When C₆H₈N₈O₈ [C2/m] (pressurized to 3 GPa) is calculated with HSE06+D3(BJ), the calculated energy band gap is 1.59 eV. When Mn₂S₃ [R-3c] (-1% (0001) biaxial strain) is calculated with DFT-HSE06, the calculated energy band gap is 0.00 eV. When Al₆BP₇ [R3m] is calculated with DFT-HSE06, the calculated energy band gap is 1.91 eV. We ran HSE06+D3(BJ) on C₆H₂Cl₄ [P2₁/c] and found that its calculated energy band gap is 4.49 eV. When Ca3Al3Si2NbO14 [P321] is calculated with DFT-HSE06, the calculated energy band gap is 5.60 eV. When Na₃AlF₆ [I4/mmm] is calculated with r²SCAN0, the calculated energy band gap is 8.61 eV. When TaCo [P4/nmm] is calculated with PBEsol+SOC, the calculated energy band gap is 0.00 eV. When CoFeBi₂O₈ [Cmmm] (+1.5% (100) biaxial strain) is calculated with DFT-HSE06, the calculated energy band gap is 0.00 eV. When Zn5HgSe3Te3 [P3m1] (at 1.5 GPa) is calculated with GLLB-SC, the calculated energy band gap is 0.86 eV. When In3Ga5As8 [R3m] (at 2 GPa) is calculated with DFT-PBEsol, the calculated energy band gap is 0.00 eV. When Hf₂ZrTaW₄Si₄ [Amm2] is calculated with optB88-vdW, the calculated energy band gap is 0.00 eV. We ran TPSSh on NaMoIn2F6 [P4/mmm] (P4/mmm order with 33% unlike pairs) and found that its calculated energy band gap is 1.98 eV. When rhombohedral Ba₂BiTaO₆ (+3.6% [1-100]/[0001] shear strain) is calculated with WC, the calculated energy band gap is 2.42 eV. In the lab, Ba2BiTaO6 (R-3) shows a band gap of 3.2 eV (film, 40 nm, optical absorption). When Sr₂Ca₂AsBiO [I4mm] (-1.5% (110) biaxial strain) is calculated with LDA (VWN), the calculated energy band gap is 0.81 eV. We ran HSE06+D3 on CSe₂ [P4₂/mnm] (remark: doubtful: it relaxed to a cell whose proportions differ from the given one's by over 8%) and found that its calculated energy band gap is 3.26 eV. We ran evGW0@r²SCAN on zinc-blende Si₀.₅Sn₀.₅ (biaxially strained by +1.5% in the (111) plane, cell otherwise fixed) and found that its calculated energy band gap is 0.83 eV.